Simulation summary

Q: What does r2SCANh give for BiCr3S6 (C2/m)?
A: The r²SCANh bandgap Eg is 1.41 eV and the minimum direct gap minus fundamental gap from r2SCANh is 0.00 eV.

Task: estimate the r2SCANh result for LiCaFeAs2 (P21/c).
Answer: r²SCANh bandgap Eg 1.21 eV and minimum direct gap minus fundamental gap from r2SCANh 0.00 eV

Q: What does r2SCANh give for BaCrTe2 (Cmcm)?
A: The r²SCANh bandgap Eg is 1.48 eV and the minimum direct gap minus fundamental gap from r2SCANh is 0.14 eV.

Task: estimate the r2SCANh result for AuCrS2 (R-3m).
Answer: r²SCANh bandgap Eg 1.82 eV and minimum direct gap minus fundamental gap from r2SCANh 0.73 eV

Task: estimate the r2SCANh result for TlFeS2 (I-4m2).
Answer: r²SCANh bandgap Eg 1.57 eV and minimum direct gap minus fundamental gap from r2SCANh 0.42 eV

Q: What does r2SCANh give for BiCrS3 (R3c)?
A: The r²SCANh bandgap Eg is 0.86 eV and the minimum direct gap minus fundamental gap from r2SCANh is 0.24 eV.

Task: estimate the r2SCANh result for MnAgAs (P4/nmm).
Answer: r²SCANh bandgap Eg 0.93 eV and minimum direct gap minus fundamental gap from r2SCANh 0.00 eV

Task: estimate the r2SCANh result for NaCrTe2 (P-3m1).
Answer: r²SCANh bandgap Eg 0.94 eV and minimum direct gap minus fundamental gap from r2SCANh 0.68 eV

Q: What does r2SCANh give for AgFeSe2 (Pna21)?
A: The r²SCANh bandgap Eg is 1.40 eV and the minimum direct gap minus fundamental gap from r2SCANh is 0.11 eV.
Measurements on AgFeSe2 (chalcopyrite, I-42d) find a band gap of 0.23 eV.

Q: What does r2SCANh give for CrSCl (Pmmn)?
A: The r²SCANh bandgap Eg is 1.84 eV and the minimum direct gap minus fundamental gap from r2SCANh is 0.00 eV.

Task: estimate the r2SCANh result for AgCrSe2 (R3m).
Answer: r²SCANh bandgap Eg 1.32 eV and minimum direct gap minus fundamental gap from r2SCANh 0.61 eV
Measurements on it find a band gap of 0.5 eV (ordered layered phase, single crystal, optical conductivity from reflectivity).

Task: estimate the r2SCANh result for NaCrSe2 (R-3m).
Answer: r²SCANh bandgap Eg 1.55 eV and minimum direct gap minus fundamental gap from r2SCANh 0.55 eV

Task: estimate the r2SCANh result for AgFeS2 (I-42d).
Answer: r²SCANh bandgap Eg 1.63 eV and minimum direct gap minus fundamental gap from r2SCANh 0.29 eV
As measured, AgFeS2 (I-42d) has a band gap of 0.88 eV (nanostructure, optical measurements on nanowire ensembles).

Q: What does r2SCANh give for TlFeO2 (I-42d)?
A: The r²SCANh bandgap Eg is 3.10 eV and the minimum direct gap minus fundamental gap from r2SCANh is 0.08 eV.

Task: estimate the r2SCANh result for TlCrSn2Se6 (C2/m).
Answer: r²SCANh bandgap Eg 1.02 eV and minimum direct gap minus fundamental gap from r2SCANh 0.16 eV

Q: What does r2SCANh give for Ca2FeN2 (C2/m)?
A: The r²SCANh bandgap Eg is 1.32 eV and the minimum direct gap minus fundamental gap from r2SCANh is 0.25 eV.

Q: What does r2SCANh give for chalcopyrite CuFeS2?
A: The r²SCANh bandgap Eg is 1.30 eV and the minimum direct gap minus fundamental gap from r2SCANh is 0.17 eV.
In experiments on it, the band gap is 0.53 eV.